Computed values

Ti2Al [Pnma], (001) surface plane, 12.6-Å-thick slab by GGA-PBEsol → density of states within about 0.2 eV of the Fermi level 0.927 states/eV per atom
La6SbAs5 [C2/m] by GGA-PBEsol → volume 29 Å³/atom
Ti3Pt2Zn [Pmma], Hf(Ti) defect (next to 4 Pt, 4 Ti and 4 Zn), 1-in-12 replacement by r²SCAN → density of states within about 0.4 eV of the Fermi level 0.633 states/eV per atom, spin polarisation near the Fermi level 8.31 %
HfNbTe4 [P-3m1], Al substituting for Nb, 1 in 4 by r²SCAN+D3(BJ) → density of states within about 0.4 eV of the Fermi level 0.390 states/eV per atom
B2 CoAl [Pm-3m], Cd substituting for Al, 1 in 16 by GGA-PBEsol → density of states within about 0.4 eV of the Fermi level 0.471 states/eV per atom
IrCuZnGa [I-4m2], (100) surface, 5.7 Å film by HSE12 (remark: doubtful) → density of states within about 0.2 eV of the Fermi level 0.225 states/eV per atom
NdTlMo2O8 [P4/nnc] by GGA-PBEsol → lattice constant a 6.250 Å, lattice constant c 9.500 Å; vs measured: a = 6.3, c = 9.519 Å (single crystal, 295 K, single-crystal X-ray diffraction)
MoMnFeAl [P4mm], vanadium on the Mn site, 1-in-8 replacement by GGA-PBEsol → substitution energy 0.6 eV
ordered Cs1.5Rb0.5CdPb [Pm], Tl(Pb) defect (site 2 of 2), 1-in-8 replacement by HSE → substitution energy 0.7 eV
TbAg2Si2 [I4/mmm], V(Tb)^{0} defect, 25-atom supercell, elemental reference states by r²SCAN → formation energy 4.1 eV
KTlTe2 [I4/mcm], Sn(Tl) defect, 1-in-8 replacement by MACE-MPA-0 (machine-learned potential) → substitution energy -0.4 eV
Sc2PBi [P6_3/mmc], As(Bi) defect, 1-in-8 replacement by GGA-PBEsol → substitution energy -0.8 eV
V7Sn [I4/mmm], Nb(V) defect (8-fold site), 1-in-28 replacement by r²SCAN → lattice constant a 4.324 Å, lattice constant c 12.30 Å, mean distance from the doped site to its 8 nearest neighbours 2.617 Å, change in volume per atom 1.102 %
Zn2SiF8 [C2/m], (001) surface plane, 8.5-Å-thick slab by r²SCAN+D3(BJ) → surface energy 0.3 J/m2
Ca2SnO4 (calcium orthostannate) [Pbam], As(O) defect (4-fold site), 1-in-16 replacement by SOGGA11 → net spin moment of the cell 1 μB, largest spin moment on one atom 0.294 μB
Pt6PdNi8 [C2/m], neutral Ni vacancy (site 1 of 3), 30-atom cell by r²SCAN → density of states within about 0.4 eV of the Fermi level 1.031 states/eV per atom, spin polarisation near the Fermi level -59.18 %, net spin moment of the cell 17.66 μB, largest spin moment on one atom 0.937 μB